First-principles data

compound; symmetry; system; theory; remark; result; measured
CdKCO3F; P-6c2, no. 188; Ba(K), substituted fraction x = 1/6; HSE06; -; "calculated largest E_g near the Fermi energy 4.484 eV; calculated HOMO-LUMO energy gap ΔE_HL 0.000 eV"; undoped CdKCO3F (P-6m2): optical gap = 5.11 eV (powder, diffuse reflectance)
Al4Cu5Co; C2/m, no. 12; Co(Cu)^{0} (next to 5 Al, 2 Co and 4 Cu), supercell size: 30 atoms, reference: pure elements; r2SCAN; -; defect formation energy -0.19 eV; -
Au2RbCsSSe; Pm, no. 6; -; HSE06; -; volume per atom 38.7 Å^3/atom; -
Cu2CaBaSi2; P-3m1, no. 164; -; SevenNet-l3i5 (machine-learned potential); -; "elastic modulus C44 26.93 GPa; ν_H 0.323; polycrystalline longitudinal elastic wave velocity v_l 4.654 km s⁻¹; transverse acoustic velocity v_T in polycrystalline form 2.380 km s⁻¹; θ_D^el 280.9 K"; -
Mo2Ta2CN; P-3m1, no. 164; -; r²SCAN+SOC; -; volume per atom 13.1 Å^3/atom; -
NiPdSr6; P-31c, no. 163; Ag(Pd), substituted fraction x = 1/4; vdW-DF3-opt2; -; calculated HOMO-LUMO energy gap ΔE_HL 0.000 eV; -
wurtzite-stannite HgCu2SiS4; -; Cr(Si), substituted fraction x = 1/4; HSE06; -; "calculated largest E_g near the Fermi energy 1.203 eV; calculated HOMO-LUMO energy gap ΔE_HL 1.203 eV; net spin magnetic moment per cell 2 μB; largest atomic spin magnetic moment 2.320 μB"; -
Ag3Zn3In; P63/m; (0001) surface, 9.3 Å film; r2SCAN; -; surface energy per unit area 0.76 J/m^2; -
IrCo2Fe13; P4/mmm, no. 123; -; r²SCAN+rVV10; -; formation enthalpy -0.11 eV atom⁻¹; -
InAg2Au3; Pmmn, no. 59; (1 0 0) surface plane, thickness t = 4.8 Å; HSE06; doubtful; work function Φ 4.54 eV; -
Sn4Rh; Ccce, no. 68; (0 1 0) surface plane, thickness t = 11.5 Å; mTASK; -; density of states within about 0.2 eV of the Fermi energy 0.387 states/eV per atom; -
NiPt2Co; P4/mmm, no. 123; (1 1 0) surface plane, thickness t = 7.5 Å; MVS; -; work function Φ 4.95 eV; -
Ga2Mn2Se5; P-3m1, no. 164; -; r²SCAN+rVV10; "not the ground state; doubtful"; spin polarization P close to the Fermi level 67.02 %; -
orthorhombic LaYO3; Pnma; (001) surface, 8.8 Å film; WC; doubtful: it includes the strain energy of another functional's geometry; surface energy per unit area 1.24 J/m^2; -
Co2HfB2; I4/mmm, no. 139; Rh(Co), 10% Rh doping; PBEsol; -; density of states within about 0.4 eV of the Fermi energy 0.464 states/eV per atom; -
AgW7; Cmmm, no. 65; (1 0 0) surface plane, thickness t = 7.9 Å; PET-OMat-S (machine-learned potential); -; surface energy per unit area 3.23 J/m^2; -